Computed values

1. antiferroelectric NaCN (Pmmn): r²SCAN (remark: without LO-TO splitting) highest Γ-point phonon frequency 2153 cm^-1
2. Zn₃PI₃ (Pm): r2SCAN+rVV10 (remark: without LO-TO splitting) highest Γ-point phonon frequency 388 cm^-1
3. K3TbF6 (R3): r²SCAN (remark: without LO-TO splitting) highest Γ-point phonon frequency 465 cm^-1
4. K₆PdTe₂ (P6̄): r2SCAN+rVV10 (remark: without LO-TO splitting) highest Γ-point phonon frequency 148 cm^-1
5. BaAc₂Te₄ (I4̄2d): r2SCAN+rVV10 (remark: without LO-TO splitting) highest Γ-point phonon frequency 125 cm^-1
6. RbZn₂Cl₅ (P31m): r2SCAN+rVV10 (remark: without LO-TO splitting) highest Γ-point phonon frequency 350 cm^-1
7. SrBrCl (P4/nmm): r²SCAN (remark: without LO-TO splitting) highest Γ-point phonon frequency 230 cm^-1
8. Mg(BF₄)F (Cmc2₁): r2SCAN+rVV10 (remark: without LO-TO splitting) highest Γ-point phonon frequency 1081 cm^-1
9. Cs₂AgCl (R3̄m): r²SCAN (remark: without LO-TO splitting) highest Γ-point phonon frequency 104 cm^-1
10. NaCuTe (P4/nmm): r2SCAN+rVV10 (remark: without LO-TO splitting) highest Γ-point phonon frequency 174 cm^-1
11. CuC₄N₃ (P1): r2SCAN+D4 (remark: without LO-TO splitting) highest Γ-point phonon frequency 2280 cm^-1
12. MgBe₃Ge₂O₈ (P3): r2SCAN+rVV10 (remark: without LO-TO splitting) highest Γ-point phonon frequency 1055 cm^-1
13. V2O5 (C2): r2SCAN+rVV10 (remark: without LO-TO splitting) highest Γ-point phonon frequency 1048 cm^-1 [experiment: V2O5 (layered V2O5 (PDF 41-1426), Pmmn): highest zone-centre phonon 996 cm⁻¹ (powder, operando Raman spectroscopy)]
14. Rb2CaSn3O8 (R-3m): r²SCAN (remark: without LO-TO splitting) highest Γ-point phonon frequency 555 cm^-1
15. Y₂Ti₃MoO₁₂ (P2₁/c): r²SCAN (remark: without LO-TO splitting) highest Γ-point phonon frequency 903 cm^-1
16. RbB₂F₇ (C2): r2SCAN+rVV10 (remark: without LO-TO splitting) highest Γ-point phonon frequency 1256 cm^-1
17. AgAuS (Cmcm): r²SCAN (remark: without LO-TO splitting) highest Γ-point phonon frequency 343 cm^-1
18. NaSnP (R3m): r2SCAN+rVV10 (remark: without LO-TO splitting) highest Γ-point phonon frequency 317 cm^-1
19. K₂Ca₄USi₄O₁₆ (P1̄): r²SCAN (remark: without LO-TO splitting) highest Γ-point phonon frequency 1059 cm^-1
20. ScI₃Cl₂ (C2/c): r2SCAN+rVV10 (remark: without LO-TO splitting) highest Γ-point phonon frequency 333 cm^-1
21. HfRe₂O₉ (P4̄m2): r²SCAN (remark: without LO-TO splitting) highest Γ-point phonon frequency 1047 cm^-1
22. calcium zirconium hexafluoride (CaZrF₆) (Cmme): r²SCAN (remark: without LO-TO splitting) highest Γ-point phonon frequency 594 cm^-1 [experiment: CaZrF6 (Fm-3m): highest zone-centre phonon 637 cm⁻¹ (powder, 295 K, micro-Raman)]
23. Ac₃Cu₃Sb₄ (I4̄3d): r²SCAN (remark: without LO-TO splitting) highest Γ-point phonon frequency 142 cm^-1
24. ScP₃O₈F₂ (P1): r²SCAN (remark: without LO-TO splitting) highest Γ-point phonon frequency 1243 cm^-1